{"compound": "triclinic K4PbO4", "space_group": "P-1, #2", "system": "non-spin-polarized", "method": "PBE", "mean atomic volume [Å³/atom]": 22, "observed": "K4PbO4 (P-1): volume = 20.79 Å³/atom (diffraction)"}
{"compound": "Li3FeSiO5", "space_group": "C2", "method": "PBE+U", "mean atomic volume [Å³/atom]": 8}